Simulation summary

With AFQMC, we obtain for chalcopyrite CuAlS2 (on the r2SCAN structure) (remark: in a supercell of 8 atoms, carried to the infinite crystal by the RPA) a mean atomic volume of 18.4 Å^3/atom. When CuAlS2 (I-42d) is measured, the volume is 18.38 Å³/atom (diffraction).

With SCAN, we obtain for TiMn2 Laves phase a mean atomic volume of 13.7 Å^3/atom. Measurements on TiMn2 (P63/mmc) find a volume of 13.27 Å³/atom (diffraction).

With PBEsol, at 300 K with vibrations, on the crystal relaxed again in that, we obtain for CeCu2Si2 (No. 139) a mean atomic volume of 16.0 Å^3/atom. In experiments on it, the volume is 16.59 Å³/atom (198 K, diffraction).

Calculations on BaZnF4 (No. 36) with RPBE yield a mean atomic volume of 16.6 Å^3/atom. In the lab, it shows a volume of 14.79 Å³/atom (10 K, diffraction).

Calculations on Ba5In4Te4S7 (No. 44) with SCAN yield a mean atomic volume of 32.1 Å^3/atom. Experimentally, it has a volume of 31.43 Å³/atom (293 K, diffraction).

Calculations on xenotime YPO4 (No. 141) with DFT (PBE) yield a mean atomic volume of 12.3 Å^3/atom. In experiments on it, the volume is 11.90 Å³/atom (diffraction).

With r2SCAN+D3, we obtain for olivine-type Mg2GeSe4 a mean atomic volume of 23.5 Å^3/atom.

Calculations on K2Sn2S5 (No. 15) with vdW-DF2 yield a mean atomic volume of 28.9 Å^3/atom.

With r2SCANh, we obtain for ZrI3 (No. 59) a mean atomic volume of 41.7 Å^3/atom. Measurements on ZrI3 (P63/mcm) find a volume of 37.78 Å³/atom (diffraction).

With RPBE, we obtain for CsCu2I3 (No. 63) a mean atomic volume of 42.9 Å^3/atom. In experiments on it, the volume is 35.30 Å³/atom (diffraction).

With HSE06+D3, we obtain for dwornikite (NiSO4·H2O) (remark: D3 may have made this false) a mean atomic volume of 9.4 Å^3/atom. Measurements on NiSO4·H2O (C2/c) find a volume of 9.49 Å³/atom (113 K, diffraction).

With DFT (PBEsol), we obtain for YCl3 (No. 12) a mean atomic volume of 32.6 Å^3/atom. Experiment gives YCl3 (C2/m) a volume of 31.05 Å³/atom (diffraction).